Calculations on CaHfMoO6 (P312) with revPBE yield a calculated smallest valence-to-conduction band gap at the same k-point of 2.877 eV.
Calculations on baddeleyite (zirconia) (-1.5% (010) biaxial strain) with PBE yield a lattice constant a of 5.114 Å, a unit-cell parameter b of 5.308 Å, a c of 5.299 Å, a volumetric mass density of 5.771 g/cm^3, a mean distance to the closest neighbouring atom of 2.095 Å and a minimum first-shell coordination distance d_min of O of 2.063 Å. Experiment gives ZrO2 (P21/c) a = 5.151, b = 5.212, c = 5.317 Å (high-resolution neutron powder diffraction, on the paper's own axes). Experiment gives unstrained ZrO2 (baddeleyite, P21/c) a density of 5.82 g/cm³ (mineral).
With PET-OMat-S (machine-learned potential), we obtain for purple plague (AuAl2) (Fm-3m, cubic) (+1.5% strain along [001], no Poisson relaxation) an energy relative to the unstrained structure of 0.645 meV/atom and a uniaxial tensile stress (negative in compression) of 0.690 GPa.
Calculations on AuCu3-type YTl3 with PBEsol yield a formation enthalpy of -0.30 eV atom⁻¹.
With PBE, we obtain for rhombohedral indium (R-3m, rhombohedral) a volumetric mass density of 6.818 g/cm^3. In the lab, In (face-centered tetragonal, I4/mmm) shows a density of 7280 kg/m³ (293 K).
Calculations on hexagonal Nb4P2O (P-6m2, hexagonal) with PET-MAD-S 1.6 (machine-learned potential) yield an atomic volume of 15.7 Å^3/atom.
With r²SCAN, we obtain for C15 ZrMo2 (-0.8% axial strain in the [110] direction) a calculated energy band gap of 0.00 eV. In experiments on unstrained ZrMo2 (Laves, Fd-3m), the band gap is 0 eV (a metal, no gap).
Calculations on trigonal Ga2AlP3 (P3m1, trigonal) with PBE0@PBE yield a calculated smallest valence-to-conduction band gap at the same k-point of 3.508 eV.
With revTPSS, we obtain for a 2D slab of MnBi2S4 (+1% equibiaxial in-plane strain) a calculated energy band gap of 0.90 eV.
Calculations on tetragonal NiCu2 (I4/mmm, tetragonal) with PET-OMat-S (machine-learned potential) yield a formation enthalpy of 0.01 eV atom⁻¹.
With PET-OMat-S (machine-learned potential), we obtain for monoclinic IrCo (Pm, monoclinic) (remark: without LO-TO splitting) a top zone-centre optical mode of 256 cm^-1.
With r²SCAN, we obtain for 27R-silicon carbide (R3m, rhombohedral) a lattice constant a of 3.077 Å, a c of 67.98 Å, a volumetric mass density of 3.225 g/cm^3, a mean distance to the closest neighbouring atom of 1.884 Å, a minimum first-shell coordination distance d_min of C of 1.883 Å and a maximum distance from C to its first-shell neighbors of 1.894 Å. In the lab, it shows a = 3.08, c = 68 Å (27R) and a density of 3.21 g/cm³ (27R).